Simulation summary

HfZrSiGeO₈ (I4̄m2, #119)
functional: PBEsol
formation energy per atom: -2.98 eV/atom

GaAl₃PAs₃(010) surface (Cm, #8), 8.0 Å thick layer
functional: WC
E_vac − E_CBM: 4.30 eV

Cr₃AlO₄Cl₄ (Amm2, #38), two-dimensional structure, 2 ML
functional: rev-vdW-DF2
mean NN distance: 2.073 Å
thickness excluding van der Waals radii: 12.84 Å
mean spacing of neighbouring layers: 7.771 Å

Ba2Sn (Pnma), (010) surface, 11.4 Å film
functional: LDA
remark: doubtful: it includes the strain energy of another functional's geometry
surface energy γ: 0.67 J/m^2

IrPtO4 (P-421m), (100) surface, 9.1 Å film
functional: PBEsol
work function φ: 6.81 eV

TaVO₅(010) surface (P2₁/m, #11), 9.3 Å thick layer
functional: LDA+U
E_vac − E_CBM: 5.18 eV

Ga3AlAs2P2 (Cm), (010) surface, 5.9 Å film
functional: PBEsol
surface energy γ: 0.86 J/m^2

AgBiO2 (C2/m), (010) surface, 5.3 Å film
functional: LDA
E_vac − E_CBM: 3.81 eV

CaAl2Si2 (P-3m1), (11-20) surface, 6.2 Å film
functional: PBE+D4
work function φ: 4.16 eV

NbSTe (R3m, #160), two-dimensional structure, layer number N = 1
functional: PBE+D3(BJ)
mean NN distance: 2.578 Å
thickness excluding van der Waals radii: 3.388 Å
a-axis length: 3.482 Å

Cd₂AsI (P3m1, #156), two-dimensional structure, layer number N = 1
functional: PBE+D3(BJ)
mean NN distance: 2.690 Å
thickness excluding van der Waals radii: 4.125 Å
a-axis length: 4.499 Å

Ru₂ZnSi (P4/mmm, #123)
functional: PBEsol
bulk modulus K: 232 GPa

hafnium orthosilicate (HfSiO₄) (Cmmm, #65), (010) surface plane, 13.1 Å thick layer
functional: PBE0@PBE
ionization potential: 8.91 eV

SnSi₅C₄Ge₂ (P1, #1), neutral point defect V_Si (site 2 of 5), 24-site supercell
functional: LDA
D(E) averaged from about 0.4 eV below to about 0.4 eV above E_F: 0.151 states/eV per atom

L12 LaSn3 (Pm-3m), Y substituting for La, 1 in 8
functional: PBE
remark: doubtful: it includes the strain energy of another functional's geometry
ΔE_sub: 0.49 eV

InGa₂N₃ (I4̄m2, #119), neutral point defect V_Ga, 30-site supercell
functional: PBEsol
mean outward displacement of first-shell atoms from the defect site: 0.273 Å
maximum change in position of a host atom: 0.292 Å

Hf₂GeSiO₈ (C2/m, #12)
functional: SevenNet-0 (machine-learned potential)
volume: 10.7 Å³ per atom

rhombohedral BFO, neutral point defect V_O, 30 atoms per supercell, pure elements as reference
functional: WC
remark: doubtful: it includes the strain energy of another functional's geometry
formation enthalpy: 3.68 eV

tapiolite iron(II) tantalate(100) surface, 9.6 Å thick layer
functional: HSE06
ionization potential: 6.58 eV

ceria (CeO2) (Fm-3m), N substituting for O, 1 in 16
functional: PBEsol
a-axis length: 5.406 Å
⟨d_NN⟩ (dopant site, 4-fold coordination): 2.348 Å
ΔV_atom/V_atom: 0.444 %

PdTaNbS6 (Cm), neutral Nb interstitial, 27-atom cell, from the pure elements
functional: PBE+D3(BJ)
formation enthalpy: -0.86 eV

Fe₂Co₅, (100) surface slab, ≈8-Å-thick layer, film plane {310} in the underlying cubic frame, outermost Fe exchanged for Mn
functional: PBE
magnetic moment per atom: 2.16 Bohr magnetons per atom

wolframite nickel(II) tungstate
functional: PBE+U
largest local spin magnetic moment μ_spin: 1.720 μB
expt.: ordered moment 2.25 μB (single crystal, for Ni, single-crystal neutron diffraction)

InAl₂SbAs₂(100) surface (Imm2, #44), 4.2 Å thick layer
functional: LDA
surface energy γ: 0.62 J/m^2

PdTa₂S₃Te₃, two-dimensional structure
functional: PBE
formation energy per atom: -0.58 eV/atom

In₃GaAl₂N₆ (P3m1, #156), neutral point defect Ga_Al (site 1 of 2), 36-site supercell
functional: PBEsol
calculated largest energy gap near the Fermi level: 0.250 eV
calculated HOMO-LUMO gap: 0.250 eV

AlBP₂ (P3m1, #156)
functional: GLLB-SC
calculated bandgap energy: 0.88 eV

CoAuSi2 (Pmc21)
functional: PET-OMat-S (machine-learned potential)
remark: without LO-TO splitting
top zone-centre optical mode: 372 cm-1

HfTiZr₂O₈ (C222, #21), point defect Sb_Zr, 1 in every 6 substituted
functional: PBEsol
net spin magnetic moment per cell: 1 μB
largest local spin magnetic moment μ_spin: 0.118 μB

4H-silicon carbide
functional: PBEsol
calculated largest energy gap near the Fermi level: 2.111 eV
calculated HOMO-LUMO gap: 2.111 eV
expt.: band gap 3.26 eV (4H polytype)

BiSbTe₃, two-dimensional structure
functional: PBE
calculated largest energy gap near the Fermi level: 0.839 eV
calculated HOMO-LUMO gap: 0.839 eV

TiNbC₂(112̄0) surface (R3̄m, #166), 4.6 Å thick layer
functional: PBEsol
work function φ: 3.93 eV